Simulation summary

At the r²SCAN level, monoclinic cesium copper silver arsenide (Cs4CuAgAs2) (#12) shows a lattice parameter a of 7.924 Å, a b of 11.23 Å, a lattice parameter c of 6.492 Å, a crystal density of 4.904 g/cm³, an average nearest-neighbor distance of 3.039 Å and a lattice angle β of the conventional cell of 91.10 °.

At the PBEsol level, cubic intermetallic HfMnRhFe (#216) shows a lattice parameter a of 6.083 Å, a crystal density of 11.57 g/cm³ and an average nearest-neighbor distance of 2.634 Å.

According to r²SCAN, tetragonal intermetallic MnRh2Ga4 (#123) has a lattice parameter a of 4.234 Å, a lattice parameter c of 5.845 Å, a crystal density of 8.550 g/cm³ and an average nearest-neighbor distance of 2.553 Å.

At the r²SCAN level, monoclinic intermetallic NiPtAg4Cu10 (#6) shows a lattice parameter a of 4.592 Å, a b of 2.693 Å, a lattice parameter c of 17.15 Å, a crystal density of 10.37 g/cm³, an average nearest-neighbor distance of 2.563 Å and a lattice angle β of the conventional cell of 94.48 °.

At the r²SCAN level, rhombohedral Cu7S5SeTe (#160) (at 12 GPa) shows a lattice parameter a of 3.474 Å, a lattice parameter c of 66.40 Å, a crystal density of 5.825 g/cm³, an average nearest-neighbor distance of 2.181 Å, a shortest center-to-vertex distance in the Te coordination polyhedron of 2.464 Å and a maximum first-shell bond length around tellurium of 2.478 Å.

According to PBEsol, trigonal AlBN2 (#156) (-0.75% biaxial strain in the (0001) plane) has a lattice parameter a of 2.830 Å, a lattice parameter c of 4.678 Å, a crystal density of 3.369 g/cm³, an average nearest-neighbor distance of 1.637 Å, a shortest center-to-vertex distance in the B coordination polyhedron of 1.519 Å and a maximum first-shell bond length around boron of 1.519 Å.

At the r2SCAN+rVV10 level, Mo4SSe3Te4 (Cm) (at 4 GPa) shows a lattice parameter a of 26.76 Å, a b of 3.361 Å, a lattice parameter c of 5.813 Å, a crystal density of 7.569 g/cm³, an average nearest-neighbor distance of 2.548 Å and a shortest center-to-vertex distance in the S coordination polyhedron of 2.393 Å.

At the r²SCAN level, AuInSn (P4mm) (at 4 GPa) shows a lattice parameter a of 3.304 Å, a lattice parameter c of 12.03 Å, a crystal density of 10.89 g/cm³, an average nearest-neighbor distance of 3.008 Å and a mean Au-site bond distance (CN = 12) of 3.092 Å.

According to r²SCAN, Ni2AuCu6Sn3 (Imm2) (at 20 GPa) has a lattice parameter a of 3.743 Å, a b of 3.743 Å, a lattice parameter c of 21.84 Å, a crystal density of 11.42 g/cm³, an average nearest-neighbor distance of 2.572 Å and a mean Au-site bond distance (CN = 12) of 2.678 Å.

According to r2SCAN+D3(BJ), orthorhombic PtNO2F6 (#65) (at 8 GPa) has a lattice parameter a of 6.074 Å, a b of 6.576 Å, a lattice parameter c of 5.322 Å, a crystal density of 5.548 g/cm³, an average nearest-neighbor distance of 1.661 Å and a shortest center-to-vertex distance in the O coordination polyhedron of 1.129 Å.

At the r²SCAN level, Cr2ZrS4 (C2/m) (spins ferromagnetic) shows a lattice parameter a of 13.43 Å, a b of 3.526 Å, a lattice parameter c of 6.195 Å, a crystal density of 4.120 g/cm³, an average nearest-neighbor distance of 2.444 Å and a lattice angle β of the conventional cell of 117.3 °.

At the HSE06 level, K2Ti4O9 (C2/m) shows a lattice parameter a of 18.55 Å, a b of 3.764 Å, a lattice parameter c of 12.01 Å, a crystal density of 3.427 g/cm³, an average nearest-neighbor distance of 1.937 Å and a lattice angle β of the conventional cell of 107.0 °. When it is measured, a = 18.25, b = 3.79, c = 12.01 Å (on the paper's own axes).

According to r²SCAN, monoclinic cobalt hafnium zirconium silicide (Co6HfZr2Si6) (#12) has a lattice parameter a of 10.27 Å, a b of 3.712 Å, a lattice parameter c of 11.13 Å, a crystal density of 7.407 g/cm³, an average nearest-neighbor distance of 2.349 Å and a lattice angle β of the conventional cell of 111.2 °.

According to r²SCAN, Cu6Hf2TaAs6 (P-31m) (-3% biaxial strain in the (11-20) plane) has a lattice parameter a of 6.632 Å, a lattice parameter c of 6.187 Å, a crystal density of 9.365 g/cm³, an average nearest-neighbor distance of 2.429 Å, a shortest center-to-vertex distance in the As coordination polyhedron of 2.362 Å and a maximum first-shell bond length around arsenic of 2.739 Å.

According to HSE06, tetragonal Cs2SnCl2At2 (#139) (at 2 GPa) has a lattice parameter a of 5.498 Å, a lattice parameter c of 18.63 Å, a crystal density of 5.164 g/cm³, an average nearest-neighbor distance of 3.128 Å, a shortest center-to-vertex distance in the Cs coordination polyhedron of 3.624 Å and a maximum first-shell bond length around cesium of 3.977 Å.

At the r²SCAN level, tetragonal intermetallic Mo3Al4 (#139) shows a lattice parameter a of 3.205 Å, a lattice parameter c of 20.71 Å, a crystal density of 6.181 g/cm³ and an average nearest-neighbor distance of 2.684 Å.

According to r²SCAN, cubic intermetallic HfWMn4 (#216) (+4.5% uniaxial strain along [111]) has a lattice parameter a of 6.804 Å, a crystal density of 12.30 g/cm³, an average nearest-neighbor distance of 2.499 Å, a shortest center-to-vertex distance in the Hf coordination polyhedron of 2.759 Å, a maximum first-shell bond length around hafnium of 2.996 Å and a mean lateral strain ε_lat of -1.410 %.

At the r²SCAN level, X2 phase YSO (-1% biaxial strain in the (001) plane) shows a lattice parameter a of 14.30 Å, a b of 6.674 Å, a lattice parameter c of 10.45 Å, a crystal density of 4.488 g/cm³, an average nearest-neighbor distance of 1.841 Å and a shortest center-to-vertex distance in the Y coordination polyhedron of 2.200 Å. Experimentally, Y2SiO5 (C2/c) has a = 14.406, b = 6.728, c = 10.421 Å (diffraction, on the paper's own axes). Experimentally, unstrained Y2SiO5 (monoclinic C2/c) has a density of 4.44 g/cm³ (single crystal).

According to r2SCAN+rVV10, trigonal NbPt4S6Se4 (#156) has a lattice parameter a of 3.580 Å, a lattice parameter c of 27.29 Å, a crystal density of 7.571 g/cm³, an average nearest-neighbor distance of 2.452 Å, a shortest center-to-vertex distance in the S coordination polyhedron of 2.396 Å and a maximum first-shell bond length around sulfur of 2.508 Å.

According to HSE06, trigonal SrAg2SeTe (#156) has a lattice parameter a of 4.588 Å, a lattice parameter c of 7.489 Å, a crystal density of 6.204 g/cm³, an average nearest-neighbor distance of 2.875 Å, a shortest center-to-vertex distance in the Te coordination polyhedron of 2.852 Å and a maximum first-shell bond length around tellurium of 2.858 Å.

According to r²SCAN, orthorhombic Sn3SiC (#46) has a lattice parameter a of 2.946 Å, a b of 5.699 Å, a lattice parameter c of 24.53 Å, a crystal density of 6.391 g/cm³, an average nearest-neighbor distance of 2.333 Å and a shortest center-to-vertex distance in the C coordination polyhedron of 1.678 Å.

At the r2SCAN+D3(BJ) level, orthorhombic C12H8O4S4 (#20) shows a lattice parameter a of 3.938 Å, a b of 29.76 Å, a lattice parameter c of 10.25 Å, a crystal density of 1.904 g/cm³, an average nearest-neighbor distance of 1.262 Å and a shortest center-to-vertex distance in the O coordination polyhedron of 0.974 Å. Experiment gives C12H8O4S4 (C2221) a = 3.999, b = 29.96, c = 10.493 Å (293 K, diffraction, on the paper's own axes).

At the PBEsol level, cubic intermetallic TaRhCoZn (#216) shows a lattice parameter a of 6.002 Å, a crystal density of 12.54 g/cm³, an average nearest-neighbor distance of 2.599 Å, a shortest center-to-vertex distance in the Rh coordination polyhedron of 2.599 Å and a maximum first-shell bond length around rhodium of 2.599 Å.

At the HSE06 level, monoclinic indium gallium aluminum nitride (InGaAl2N4) (#12) shows a lattice parameter a of 9.988 Å, a b of 2.992 Å, a lattice parameter c of 5.222 Å, a crystal density of 6.362 g/cm³, an average nearest-neighbor distance of 2.052 Å and a lattice angle β of the conventional cell of 99.92 °.